First-principles data

crystal	space group	case	functional	result	expt.
La2Sb	I4/mmm, No. 139	with +1.6% equibiaxial strain applied parallel to (001)	DFT-PBEsol	lattice constant a 4.646 Å; lattice constant c 17.83 Å	unstrained La2Sb (I4/mmm): a = 4.629, c = 18.098 Å (diffraction)
PdNiGe2	Pmn21	(100) surface, 5.4 Å film	PW91	computed band gap 0.00 eV	-
fergusonite YNbO4	C2/c	-	DFT-r2SCAN	lattice constant a 7.074 Å; lattice constant b 10.98 Å; lattice constant c 5.090 Å	a = 7.645, b = 10.999, c = 5.317 Å (structure refinement by Weitzel & Schröcke, on the paper's own axes)
Li4PH	I41/a	(001) surface, 15.1 Å film	MS2	ionization energy 3.47 eV	-
GeSi5N8	Pm	neutral O interstitial, 28-atom cell	HSE06@PBE	computed widest gap near the Fermi level 5.405 eV; computed gap between filled and empty levels 5.405 eV	-
PtSi2Zr	Pmn21, No. 31	(100) facet, slab thickness = 6.1 Å	DFT-PBEsol	density of states within about 0.2 eV of the Fermi level 0.504 states/eV per atom	-
ordered W0.5Mo0.5SeTe	Pm, No. 6	nanosheet, 2 monolayers	PBE+D3(BJ)	mean distance to the nearest neighbour 2.592 Å; height between the outermost atoms 10.55 Å; mean spacing of the layers 6.770 Å	-
InYAl2N4	P3m1	(11-20) surface, 6.8 Å film	PBE0@PBE	ionization energy 5.65 eV	-